RhTa3 (#221) | PET-OMAD-S (machine-learned potential) | volume: 16.7 Å³/atom
lithium oxide (Li2O) (#225) | LDA | bulk modulus: 94 GPa; vs observed: bulk modulus 90 GPa (anti-fluorite)
hexagonal LiO (P63/mmc), at 4.5 GPa | GW (G0W0@PBE) | calculated band gap: 5.42 eV; vs observed: LiO (P63/mmc) at ambient pressure: optical gap 3.0 eV (powder, 295 K, UV/Vis diffuse reflectance)
AlB2-type zirconium diboride | PET-OMat-S (machine-learned potential) | bulk modulus: 226 GPa; vs observed: bulk modulus 218 GPa
InGaN2 (#166) | PBEsol | bulk modulus: 199 GPa
hcp Re (P63/mmc), -3% biaxial strain in the (10-10) plane | EAM (force field) | volume: 14.2 Å³/atom; vs observed: unstrained Re (P63/mmc): volume 14.71 Å³/atom (diffraction)
titanium diboride (TiB2) (#191), on the lattice of ZrB2 | r2SCAN | density of states within about 0.2 eV of the Fermi level: 0.153 states/eV per atom | mean Fermi velocity: 4.422 10⁵ m/s | Drude plasma energy (mean over directions): 3.396 eV | Drude plasma energy (in the basal plane): 3.416 eV | resistivity times mean free path, ρλ (mean over directions): 24.66 10⁻¹⁶ Ω m² | resistivity times mean free path, ρλ (in the basal plane): 23.96 10⁻¹⁶ Ω m²
fluorite-type platinum dialuminide | r2SCAN | volume: 17.2 Å³/atom; vs observed: volume 17.20 Å³/atom (diffraction)
MgZnO2 (P3m1), -0.75% biaxial strain in the (0001) plane | LDA | calculated band gap: 1.65 eV; vs observed: Mg0.5Zn0.5O (alloy): band gap 4.5 eV (film, metastable solid solution)
zinc-blende GaP (F-43m), +1.5% biaxial strain in the (001) plane | GW (G0W0@PBEsol) | calculated smallest direct gap: 2.475 eV; vs observed: unstrained GaP (F-43m): smallest direct gap 2.77 eV (298 K, spectroscopic ellipsometry)
calcium carbide (CaC2) (#139) | PBE | elastic constant C11: 98.12 GPa | elastic constant C12: 27.08 GPa | elastic constant C13: 22.17 GPa | elastic constant C33: 247.6 GPa | elastic constant C44: -0.83 GPa
zinc-blende lithium iodide | LDA | bulk modulus: 19 GPa; vs observed: LiI (rock salt, Fm-3m): bulk modulus 19.16 GPa (single crystal, 295 K, adiabatic, ultrasonic pulse)
Cu2RhPt (#99) | r2SCAN | elastic constant C13: 184.6 GPa | elastic constant C33: 227.3 GPa | elastic constant C44: 115.4 GPa | Drude plasma energy (mean over directions): 5.518 eV | Drude plasma energy (in the basal plane): 5.955 eV | Drude plasma energy (along c): 4.518 eV
Ti3SiRu4 (#229) | PBEsol | formation energy: -0.82 eV/atom
bcc tantalum | PBEsol | density of states within about 0.2 eV of the Fermi level: 1.301 states/eV per atom | mean Fermi velocity: 6.159 10⁵ m/s | shear modulus (Hill average): 71.38 GPa | Young's modulus (Hill average): 192.3 GPa | elastic constant C11: 291.0 GPa | elastic constant C12: 169.3 GPa; vs observed: shear modulus 68.9 GPa (293 K, isotropic aggregate), Young's modulus 190 GPa (bcc, 293 K), C11 266 GPa (bcc, 298 K), C12 161 GPa (bcc)
SiC (P-6m2), -1.5% biaxial strain in the (0001) plane | GFN1-xTB (tight binding) (remark: doubtful: it relaxed to a cell whose proportions differ from the given one's by over 8%) | lowest optical phonon at the zone centre (negative if imaginary): 11.38 cm⁻¹